Calculations on Sn4C3Ge (I-42m) with SCAN0 yield a theoretical energy band gap of 0.76 eV.

With SevenNet-0 (machine-learned potential), we obtain for Al2Ga3TlP6 (P3m1) an E_f of -0.37 eV atom⁻¹.

With MGGAC, we obtain for WOF3 (Cmcm) (+2.4% (100) biaxial strain, out-of-plane dimension fixed) a theoretical energy band gap of 0.00 eV.

Calculations on Mn2P (P4/nmm) with DFT (r2SCAN) (remark: not the ground state; doubtful) yield a mean atomic volume of 12.3 Å^3/atom. In the lab, Mn2P (P-62m) shows a volume of 12.26 Å³/atom (diffraction).

Calculations on Cu3Mg2Sb (R-3m) with MACE-MPA-0 (machine-learned potential) yield a bulk modulus of 79 GPa.

Calculations on ScTiPt4Al2 (P4/mmm) (on the lattice of ScTiNi4Al2) with MACE-MPA-0 (machine-learned potential) yield a lowest zone-center optical phonon frequency (negative if imaginary) of 57.83 1/cm.

Calculations on Ta2SiGe3 (Cm) with DFT-LDA yield a D(E) averaged from about 0.2 eV below to about 0.2 eV above E_F of 0.279 states/eV per atom.

With DFT (r2SCAN), we obtain for Ag2CaGe2 (I4/mmm) (uniaxial strain ε = +2% along [110]) a lattice parameter along the a axis of 4.343 angstrom, a c-axis length of 10.88 angstrom, a mass per unit volume of 6.495 g/cm^3, a ⟨d_NN⟩ of 2.670 angstrom, a minimum first-shell coordination distance d_min of Ge of 2.395 angstrom and a longest Ge–neighbour distance in the first coordination sphere of 2.651 angstrom. In experiments on unstrained Ag2CaGe2 (ThCr2Si2 type, I4/mmm), a = 4.33, c = 10.93 Å.